First-principles data

Calculations on the (010) surface of M-type LuTaO4 (C2/c) (5.4 Å film) with GGA-PBE yield an electron affinity χ of 3.16 eV.
With LAK, we obtain for a sheet of BN (Fmm2) (5 layers) an electron affinity χ of 1.63 eV. In the lab, BN (cubic, F-43m) shows an electron affinity of -0.3 eV.
Calculations on a sheet of rhombohedral Sb2Se3 (R-3m) (2 layers) with PBE+D3(BJ) yield an electron affinity χ of 4.88 eV. When Sb2Se3 (Pnma) is measured, the electron affinity is 4.15 eV.
Calculations on trigonal Ga$_2$AsSb (11-20) (P3m1, No. 156) (4.2 Å film) with HSE06+D4 yield an electron affinity χ of 3.53 eV.
Calculations on cubic SnS$_2$ (001) (Fd-3m, No. 227) (10.4 Å film) with GGA-PBE yield an electron affinity χ of 5.02 eV. Experimentally, SnS2 (2H polytype, hexagonal layered, P-3m1) has an electron affinity of 4.16 eV (single crystal, (001) face, 300 K, IPES and XPS secondary electron cut-off).
With rev-vdW-DF2, we obtain for a sheet of alpha-GeSe (Pnma) (1 layer) an electron affinity χ of 3.54 eV. When GeSe (Pnma) is measured, the electron affinity is 4.27 eV (ionisation energy less the band gap).
Calculations on a freestanding sheet of monoclinic W$_2$S$_3$Se (Cm, No. 8) (2 layers) with r²SCAN+rVV10 (remark: doubtful) yield an electron affinity χ of 4.41 eV.
With DFT-LDA, we obtain for hexagonal ZnTe (11-20) (P6$_3$mc, No. 186) (6.5 Å film) an electron affinity χ of 3.46 eV. As measured, ZnTe (cubic, F-43m) has an electron affinity of 3.53 eV (298 K).
Calculations on rhombohedral GaAlSb$_2$ (11-20) (R3m, No. 160) (4.3 Å film) with GGA-PBEsol yield an electron affinity χ of 3.84 eV.
With r²SCAN, we obtain for tetragonal CsKF$_2$ (110) (P4/mmm, No. 123) (8.6 Å film) an electron affinity χ of 0.36 eV.
Calculations on tetragonal LaCuOSe (100) (P4/nmm, No. 129) (4.0 Å film) with HSE03 yield an electron affinity χ of 2.57 eV.
Calculations on half-Heusler YPtSb (110) (11.5 Å film) with GGA-PBE (remark: doubtful: the k-points may have missed a band edge, or a crossing of bands) yield an electron affinity χ of 3.60 eV.
Calculations on cubic HfSiO$_4$ (110) (F-43m, No. 216) (8.8 Å film) with HSE yield an electron affinity χ of 4.96 eV.
With r²SCAN, we obtain for a freestanding sheet of GaTe an electron affinity χ of 3.71 eV.
Calculations on the (11-20) surface of GaAlAs2 (P3m1) (6.0 Å film) with WC yield an electron affinity χ of 4.46 eV.
With vdW-DF, we obtain for zinc-blende GaN (110) (F-43m, No. 216) (9.6 Å film) an electron affinity χ of 4.27 eV. In experiments on GaN (wurtzite, P63mc), the electron affinity is 4.1 eV (298 K).
Calculations on orthorhombic HfZrO$_4$ (010) (Pmmn, No. 59) (7.2 Å film) with GGA-PBE yield an electron affinity χ of 2.44 eV.
Calculations on Te substituting for Br in a sheet of Sc2F3Br3 (1 in 12) with HSE03 (remark: doubtful) yield an electron affinity χ of 4.32 eV.
With GGA-PBEsol, we obtain for a freestanding sheet of rhombohedral LuTlPI (R3m, No. 160) (2 layers) (remark: doubtful) an electron affinity χ of 4.04 eV.
With PBE+D3, we obtain for trigonal HgZnSeTe (11-20) (P3m1, No. 156) (8.6 Å film) an electron affinity χ of 4.03 eV.
Calculations on a (110)-cut slab of InP (about 8 Å thick, with Y for the outermost In) with HSE yield an electron affinity χ of 3.59 eV.
Calculations on a sheet of BiSb3Se6 with r²SCAN yield an electron affinity χ of 4.81 eV.
Calculations on orthorhombic SrCaSi (100) (Pnma, No. 62) (8.1 Å film) with GGA-PBE yield an electron affinity χ of 2.04 eV.
With GGA-PBEsol, we obtain for rhombohedral Ga$_2$NP (11-20) (R3m, No. 160) (3.5 Å film) an electron affinity χ of 3.36 eV.